Simulation summary

At the DFT-PBEsol level, Ti3FeRh2 in P4/mmm (on the lattice of Zr3FeRh2) shows a magnetic moment per atom of 0.14 μ_B/atom.
According to DFT (LDA), L12 TiCo3 in Pm-3m (-3.6% biaxial strain in the (111) plane) has a magnetic moment per atom of 0.00 μ_B/atom.
According to revTPSS, Mn2CoSn in F-43m, no. 216 (-1.2% strain applied along the [111] axis) has a magnetic moment per atom of 2.06 μ_B/atom. Experiment gives unstrained Mn2CoSn (F-43m) a saturation moment per atom of 0.745 μB (polycrystal, 5 K, SQUID).
According to DFT-HSE06, Ba2Cr2OSe2F2 in I4/mmm, no. 139 (remark: not the ground state) has a magnetic moment per atom of 0.89 μ_B/atom.
According to vdW-DF-cx, Cu2Sb-type manganese aluminum germanide in P4/nmm, no. 129 (uniaxially strained by +2% along [001], zero transverse strain) has a magnetic moment per atom of 0.72 μ_B/atom. Measurements on unstrained MnAlGe (Cu2Sb type, P4/nmm) find a saturation moment per atom of 0.567 μB (spontaneous moment).
According to DFT-PBEsol, VRhSb in F-43m has a magnetic moment per atom of 0.33 μ_B/atom.
According to DFT-PBEsol, Mn3Ir in Pm-3n, no. 223 (remark: not the ground state) has a magnetic moment per atom of 0.79 μ_B/atom.
At the DFT-PBEsol level, CoCu5 in P4/mmm, no. 123 (uniaxially strained by +2.25% along [001], zero transverse strain) shows a magnetic moment per atom of 0.27 μ_B/atom.